DFT results

hexagonal Zr$_{2}$TaNbN$_{4}$ [P-6m2, No. 187], ε$_{biax}$ = +1.5% in the (11-20) plane
functional: GGA-PBE
ε$_{⊥}$ (normal to the (11-20) plane): -0.887 %

NaCsGeCl6 [F-43m], -0.8% biaxial strain in the (110) plane
functional: GGA-PBEsol
atomic volume: 29.0 Å³/atom

cubic Ca$_{3}$GeS [Pm-3m, No. 221]
functional: GGA-PBEsol
atomic volume: 27.9 Å³/atom

cubic AuGaAl [F-43m, No. 216], ε$_{biax}$ = +1.5% in the (001) plane
functional: WC
electronic DOS in a window of about ±0.2 eV centered on the Fermi energy: 0.296 states/eV per atom
average Fermi velocity: 11.15 10⁵ m/s
strain energy per atom: 2.559 meV per atom
mean in-plane stress (negative in compression): 1.403 GPa

rhombohedral Sn$_{2}$CGe [R3m, No. 160]
functional: GGA-PBE
DOS at the Fermi level: 0.172 states/eV per atom
average Fermi velocity: 6.520 10⁵ m/s

In2GaN3 [P3m1]
functional: RPBE
calculated E$_{gap}$: 0.31 eV

monoclinic SnSi$_{11}$ [Cm, No. 8]
functional: HSE06@PBE
remark: doubtful: the step to a band edge, which was taken from another method's bands, may not hold here
calculated E$_{gap}$: 0.77 eV

chalcopyrite CuAlS$_{2}$ [I-42d, No. 122]
functional: vdW-DF-cx
formation energy: -0.92 eV/atom

orthorhombic HfTaNb$_{2}$Si$_{8}$ [Imm2, No. 44]
functional: MACE-MPA-0 (machine-learned potential)
isotropic shear modulus μ (Hill approximation): 90.67 GPa
Young's modulus E in the Hill approximation: 231.5 GPa
Hill-averaged Poisson ratio: 0.276
longitudinal sound velocity v$_{l}$ (polycrystalline): 6.462 km s⁻¹
transverse wave speed c$_{T}$ in a polycrystalline solid: 3.592 km s⁻¹
Debye temperature derived from elastic moduli: 481.2 K

rhombohedral Ag$_{3}$Au$_{3}$Sn$_{2}$ [R-3m, No. 166], same cell size and shape as Ag$_{3}$Cu$_{3}$Sn$_{2}$
functional: r2SCAN meta-GGA
electronic DOS in a window of about ±0.2 eV centered on the Fermi energy: 0.202 states/eV per atom

monoclinic Al$_{4}$As$_{3}$Sb [Cm, No. 8], (010) biaxial strain, ε$_{∥}$ = +4.5%, ε$_{⊥}$ = 0
functional: SevenNet-0+D3(BJ) (machine-learned potential)
strain energy per atom: 43.14 meV per atom
mean in-plane stress (negative in compression): 5.776 GPa

rhombohedral La$_{5}$ScO$_{9}$ [R3, No. 146]
functional: rSCAN
remark: doubtful
hole effective mass m$_{h}$* harmonically averaged over directions: 6.121 m₀

1T-HfS$_{2}$ [P-3m1, No. 164]
functional: vdW-DF-cx
calculated E$_{gap}$: 0.85 eV
expt.: band gap = 1.96 eV

tetragonal InPS$_{4}$ [I-4, No. 82], +2% [100] uniaxial strain
functional: GGA-PBE
CBM effective mass: 0.43 m₀

orthorhombic PbBr$_{2}$ [Cmce, No. 64], ε$_{biax}$ = -1% in the (001) plane
functional: DFT-LDA
calculated E$_{gap}$: 2.30 eV
expt.: unstrained PbBr2 (Pnma): band gap = 4.1 eV (8 K, two-photon excitation spectroscopy)

BiVO4 [P4/nbm], +2.4% uniaxial strain along [100]
functional: r2SCAN meta-GGA
strain energy per atom: 2.384 meV per atom
uniaxial normal stress (compression negative): 2.476 GPa

monoclinic Zn$_{3}$HgS$_{2}$Se$_{2}$ [Cm, No. 8]
functional: GGA-PBE
atomic volume: 23.5 Å³/atom

trigonal CoCuSbP [P3m1, No. 156], ε$_{biax}$ = +2% in the (11-20) plane
functional: SevenNet-0 (machine-learned potential)
atomic volume: 16.0 Å³/atom

L12 Pt$_{3}$Sn
functional: GGA-PBE
electronic DOS in a window of about ±0.2 eV centered on the Fermi energy: 0.298 states/eV per atom
average Fermi velocity: 2.996 10⁵ m/s
ħω_p (directional average): 2.230 eV
(ρλ)_avg over directions: 32.27 10⁻¹⁶ Ω m²

monoclinic SnSi$_{2}$Ge$_{3}$ [Cm, No. 8], Cm configuration, 44% heteroatomic pairs
functional: DFT-LDA
formation energy: 0.07 eV/atom

tetragonal HfTeF$_{2}$ [P4/mmm, No. 123], (001) biaxial strain, ε$_{∥}$ = +2%, ε$_{⊥}$ = 0
functional: TPSS
calculated minimum direct band gap: 0.386 eV

tetragonal LiScO$_{2}$ [P4$_{1}$2$_{1}$2, No. 92]
functional: r2SCAN meta-GGA
calculated minimum direct band gap: 4.866 eV

tetragonal BaZn$_{4}$Si$_{3}$ [P4/mmm, No. 123]
functional: SevenNet-l3i5 (machine-learned potential)
atomic volume: 19.5 Å³/atom

orthorhombic ZrO$_{2}$ [Pca2$_{1}$, No. 29], ε$_{biax}$ = -1% in the (100) plane
functional: DFT-LDA
calculated minimum direct band gap: 3.854 eV
expt.: unstrained ZrO2 (monoclinic, P21/c): smallest direct gap = 5.3 eV (electron energy loss spectroscopy)